Task: estimate the r²SCAN result for rock salt HfN (under biaxial strain of +1.2% in the (110) plane).
Answer: atomic volume 11.8 Å³ per atom
Measurements on unstrained HfN (Fm-3m) find a volume of 11.53 Å³/atom (diffraction).

Task: estimate the GGA-PBEsol result for CNb (space group Pm-3m, #221) (fixed NbO cell).
Answer: DOS within ~0.2 eV of E_F 0.906 states/eV per atom

Task: estimate the GGA-PBE result for SnSi2 (space group P3m1) (remark: doubtful: the gap is so narrow that the bands may be crossed or inverted).
Answer: theoretical minimum vertical band gap 0.020 eV

Q: What does PET-OMAD-S (machine-learned potential) give for Hf2N3Ti (space group I4/mmm, #139)?
A: The second-order elastic constant C44 is 119.7 GPa, the Voigt-Reuss-Hill Poisson ratio ν_VRH is 0.251, the isotropic aggregate V_P is 6.420 km s⁻¹, the transverse acoustic velocity v_T in polycrystalline form is 3.703 km s⁻¹ and the Debye temperature from elastic constants is 553.8 K.

Q: What does GW (G0W0 from PBEsol) give for c-BN?
A: The theoretical bandgap is 6.05 eV.
In the lab, it shows a band gap of 6.0 eV (cubic (zincblende), indirect).

Task: estimate the GW (G0W0 from PBE) result for ordered In0.75Al0.25N (space group P3m1, #156).
Answer: theoretical minimum vertical band gap 0.715 eV

Task: estimate the HSE06@PBE result for MgZnSe2 (space group P3m1) (-1.5% biaxial strain in the (0001) plane, other dimensions held).
Answer: theoretical bandgap 2.77 eV

Q: What does GGA-PBEsol give for CuIrTa2 (space group I4/mmm, #139)?
A: The softest optical mode frequency at q = 0 (negative if unstable) is 103.7 1/cm, the basal-plane ρ_e-ph at 300 K is 23.24 μΩ cm, the c-axis electron-phonon resistivity at 300 K is 22.52 μΩ cm, the electron-phonon coupling constant λ is 0.622 and the conduction-electron mean free path at 300 K is 4.506 nm.

Q: What does GGA-PBEsol give for Li (space group Fm-3m) (+1.2% biaxial strain in the (110) plane)?
A: The electron-phonon coupling constant λ is 0.362 and the conduction-electron mean free path at 300 K is 10.90 nm.
In experiments on unstrained Li (phase not stated), the electron–phonon coupling constant is 0.4 (recommended thermodynamic lambda).

Q: What does GW (G0W0 from PBE) give for Cl3CsRb2 (space group P-3m1, #164)?
A: The theoretical bandgap is 7.63 eV.

Q: What does GGA-PBEsol give for rock salt SbSc (remark: doubtful)?
A: The electron-phonon coupling constant λ is 0.116.

Task: estimate the HSE06@PBE result for tetragonal GeS2 (space group I-42d, #122).
Answer: theoretical minimum vertical band gap 3.736 eV

Task: estimate the GGA-PBEsol result for AlRhTaTi (space group P4mm, #99).
Answer: softest optical mode frequency at q = 0 (negative if unstable) 116.8 1/cm, basal-plane ρ_e-ph at 300 K 38.70 μΩ cm, c-axis electron-phonon resistivity at 300 K 47.27 μΩ cm, electron-phonon coupling constant λ 0.422 and conduction-electron mean free path at 300 K 4.291 nm

Q: What does r²SCAN give for MgCd2Se3 (space group I-4m2)?
A: The electron effective mass m* is 0.14 m₀.

Q: What does GGA-PBEsol give for ordered Ba0.5Sr0.5Cl2 (space group P4/mmm, #123) (remark: doubtful: the result may have an error that comes from the set-up or the analysis)?
A: The electron effective mass m* is 0.60 m₀.

Q: What does SCAN give for zinc-blende CdTe (space group F-43m)?
A: The atomic volume is 34.7 Å³ per atom.
Experiment gives CdTe (F-43m) a volume of 34.01 Å³/atom (diffraction).

Task: estimate the LDA result for 2H-LiNbS2.
Answer: atomic volume 15.0 Å³ per atom
In experiments on it, the volume is 15.49 Å³/atom (diffraction).

Task: estimate the revPBE result for ordered Nb0.5Ta0.5 (space group Pm-3m, #221).
Answer: E_form 0.00 eV atom⁻¹

Task: estimate the GGA-PBEsol result for CaAlSiH (space group P3m1).
Answer: bulk modulus K 56 GPa

Task: estimate the r²SCAN result for SiSn (space group Imm2).
Answer: calculated density 4.263 g/cm3, average nearest-neighbor distance 2.482 Å, lattice parameter a 4.248 Å, cell length b 7.354 Å, c 7.321 Å and average distance from the Sn site to its 4 nearest neighbors 2.669 Å

Q: What does PET-OMAD-S (machine-learned potential) give for pyrite-type As2Pd?
A: The Voigt–Reuss–Hill shear modulus is 55.04 GPa, the E_VRH is 143.1 GPa, the second-order elastic constant C11 is 214.9 GPa, the second-order elastic constant C12 is 71.16 GPa, the second-order elastic constant C44 is 45.99 GPa and the Voigt-Reuss-Hill Poisson ratio ν_VRH is 0.300.

Q: What does GGA-PBEsol give for As2Mg2Sr (space group P-3m1, #164)?
A: The Voigt–Reuss–Hill shear modulus is 37.45 GPa, the E_VRH is 90.27 GPa, the second-order elastic constant C11 is 101.9 GPa, the second-order elastic constant C12 is 30.95 GPa and the second-order elastic constant C13 is 26.46 GPa.

Q: What does GGA-PBEsol give for sulvanite Cu3NbTe4?
A: The E_form is -0.25 eV atom⁻¹.

Task: estimate the MACE-MPA-0 (machine-learned potential) result for Ge3Si (space group P-4m2).
Answer: E_form 0.01 eV atom⁻¹

Q: What does PET-OMAD-S (machine-learned potential) give for CuLi (space group P4/mmm, #123) (remark: doubtful: the cell and its end members may not have kept one structure)?
A: The mixing energy relative to Li and Cu in the Fm-3m structure is 33.70 meV atom⁻¹.

Task: estimate the LDA result for HfPt2Sn (space group Fm-3m, #225).
Answer: DOS within ~0.2 eV of E_F 0.498 states/eV per atom and mean magnitude of the group velocity on the Fermi surface 6.431 10⁵ m/s

Task: estimate the r²SCAN result for cubic Nb3Sn.
Answer: DOS within ~0.2 eV of E_F 1.336 states/eV per atom

Q: What does PET-OMat-S (machine-learned potential) give for hcp Cd (P = 4 GPa) (remark: without LO-TO splitting)?
A: The highest phonon wavenumber at q = 0 (without LO–TO splitting) is 146 1/cm.

Task: estimate the rSCAN result for 3C-CSi (+2.4% [110] uniaxial strain) (remark: doubtful: differences from other cells or methods may come from unequal k-meshes, smearings or other settings).
Answer: electron effective mass m* 0.30 m₀
Experiment gives unstrained CSi (zincblende, F-43m) an electron mass of 0.31 m_e.

Q: What does LDA give for RhRu (space group P-3m1, #164)?
A: The DOS within ~0.2 eV of E_F is 0.964 states/eV per atom and the mean magnitude of the group velocity on the Fermi surface is 4.767 10⁵ m/s.

Task: estimate the PET-MAD-S 1.6 (machine-learned potential) result for PtRh (space group P-3m1, #164).
Answer: softest optical mode frequency at q = 0 (negative if unstable) 43.45 1/cm

Task: estimate the LDA result for TeZn (space group R3m, #160).
Answer: E − E_WZ -5.28 meV atom⁻¹